DFT results

compound	space group	case	method	calculated Eg [eV]	observed
SnTeSe	P3m1	3:3 superlattice	N12-SX	0.00	-
Y₂CuAgO₄	P6̄m2	1:1 superlattice	WC	2.14	-
ZrTiGe₂O₈	I4̄m2	1:1 superlattice	QSGW	5.78	-
Mo₂Ni₃Pt₃	R3̄m	2:2 superlattice	SCAN+rVV10	0.00	-
Fe₂PtPdSi₂	P4mm	-	PBEsol+SOC	0.00	-
AgGaSeS	Pmm2	1 + 1 superlattice	DFT (LDA)	0.00	AgGaSeS (alloy, I-42d): band gap = 2.33 eV (nanostructure, UV-vis absorption edge extrapolation)
Ca₄Zn₂Al	R3̄m	-	HISS	0.00	-
SrNiPtGe	P2/c	2:2 superlattice	AM05	0.00	-
Cs₂TeSeS₄	P1	-	evGW@r2SCAN	2.48	-
BaN₂ (barium diazenide)	C2/c	-	DFT-HSE06	0.00	-
Ni₃Pd₃Cd₂	P6̄m2	1:1 superlattice	DFT-HSE06	0.00	-
Zr4RuRh3	Amm2	-	DFT-HSE06	0.00	-
Ca₂SnPbAsP	P4mm	1:1 superlattice	DFT-HSE06	0.00	-
Ti₂W₂C₃	C2/m	-	DFT-r2SCAN	0.00	-
NbNiGe	Pnma	-	DFT-PBEsol	0.00	-
Ag₄SiGeS₂Te₄	Cm	1:1 superlattice	evGW@r2SCAN	1.04	-